DFT results

| crystal | space group | case | theory | remark | calculated Eg [eV] | experimental value |
|---|---|---|---|---|---|---|
| MoSe2 | P21/m | -2.4% biaxial strain in the (001) plane | r2SCAN+D3(BJ) | - | 0.0 | unstrained MoSe2 (2H, P63/mmc): band gap = 1.1 eV (bulk, indirect) |
| Li₂ScInS₄ | P222₁, no. 17 | - | hybrid DFT (HSE06) | - | 3.8 | - |
| MgCd₂ZnTe₄ | R3m, no. 160 | biaxial ε∥ = -0.75%, (0001) plane | DFT (PBEsol) | - | 0.8 | - |
| ZrCuGa | P6₃/mmc, no. 194 | - | HISS+SOC | - | 0.0 | - |
| In₂Ga₄AlSb₇ | R3m, no. 160 | - | DFT (r2SCAN) | doubtful: the gap is so narrow that the bands may be crossed or inverted | 0.1 | - |
| MgCdHg₂Se₄ | P4mm, no. 99 | using the MgCdHg₂S₄ cell parameters | hybrid DFT (HSE06) | - | 0.0 | - |
| Mo₄Co₃Pt₃ | P3m1, no. 156 | - | DFT (r2SCAN) | - | 0.0 | - |
| MgMn₂Hg₂Te₅ | Cm, no. 8 | spin-restricted | DFT (r2SCAN) | - | 0.0 | - |
| ZrNbRu₂Co₂ | Imm2, no. 44 | - | hybrid DFT (HSE06) | - | 0.0 | - |
| CdAg3 | Pnma | - | SOGGA | - | 0.0 | - |
| Na₅H₄F | R3̄m, no. 166 | biaxial ε∥ = +1%, (0001) plane | DD-r2SCANH | - | 6.5 | - |
| Ti2Sn2S5Se3 | P3m1 | at 2 GPa | HSE06+D3 | - | 0.6 | - |
| Ni₉GeSb₂ | P4/mmm, no. 123 | - | hybrid DFT (HSE06) | - | 0.0 | - |
| MgSnO₂ | Imma, no. 74 | - | vdW-DF-cx | - | 1.7 | - |
| BaCu2Se2 | Pnma | +1.5% biaxial strain in the (001) plane | evGW@r2SCAN | - | 1.4 | unstrained BaCu2Se2 (Pnma): band gap = 1.63 eV (diffuse reflectance) |
| La₈P₂Te₄SeS | C2/m, no. 12 | - | optB88-vdW | - | 0.0 | - |